Computed values

At the r2SCAN level, Ta₂V₃Si₃ in Ibam shows a heat of formation of -0.6 eV/atom.
At the r2SCAN level, BaAgHg in P-6m2 shows a net magnetization of 0.0 μB per atom.
According to PBEsol, the (110) surface of Sc2TiPt3 in Immm has a specific surface energy of 1.7 J/m2.
According to r2SCAN, Nb₄W₂Mo₃ in P3̄m1 has a density of 11.41 g cm⁻³, a decomposition energy ΔEd (compound minus competing phases) of 19 meV per atom, an E_coh of 6.60 eV/atom and a density of states at the Fermi energy of 0.50 per eV per atom.
At the r2SCAN+rVV10, against HSE06's band edges level, boron on the silicon site (BSi) in SiSeS in P2₁/c shows an ionisation energy of the defect's deepest level with respect to the closer band edge of 1.02 eV and an acceptor ionization energy of 1.02 eV.
At the r2SCAN+rVV10 level, Pd3S2 in R32 shows a density of 7.52 g cm⁻³, a decomposition energy ΔEd (compound minus competing phases) of 122 meV per atom, an E_coh of 4.17 eV/atom and a density of states at the Fermi energy of 0.35 per eV per atom.
According to r2SCAN, Ag₂CdGeTe₃Se in Cm has a heat of formation of -0.2 eV/atom.
At the r2SCAN level, the hydrogen interstitial (Hᵢ) in Mg₂Cu₃Zn in R3̄m shows a H binding energy (one added atom) of -0.24 eV, a lattice volume expansion due to a single hydrogen interstitial of 3.1 Å^3 and a change in total magnetic moment of the cell on adding one H atom of 0.00 μ_B.
At the r2SCAN level, the (0 0 1) surface plane of Ba₂B₂O₅ in P2₁/c shows an energy change upon H₂O adsorption on a metal or metalloid ion of -0.87 eV, an energy change upon NH₃ adsorption on a metal or metalloid ion of -0.59 eV and an E_ads(H₂O) − E_ads(NH₃) on a metal or metalloid ion of -0.28 eV.
According to r2SCAN+rVV10, Zn₃As₂ in P4₂/nmc has an atomic volume of 20 Å³/atom. In experiments on Zn3As2 (P42/nmc), the volume is 20.33 Å³/atom (diffraction).
At the r2SCAN+rVV10 level, Na5UO2(HSO4)(SO4)3·H2O in P-1 shows a net magnetization of 0.0 μB per atom.
At the r2SCAN+U level, Ca₂CrO₄ in Pna2₁ shows a modulus of rigidity of 48 GPa and an E-modulus of 124 GPa.